Calculated properties

GGA-PBEsol gives tetragonal SnSrO3 in #140 a volume of 13.2 Å³ per atom. In the lab, SnSrO3 (Pnma) shows a volume of 13.07 Å³/atom (diffraction).
MS-B86bl predicts that B1 ScP has a volume of 19.1 Å³ per atom. As measured, it has a volume of 18.74 Å³/atom (diffraction).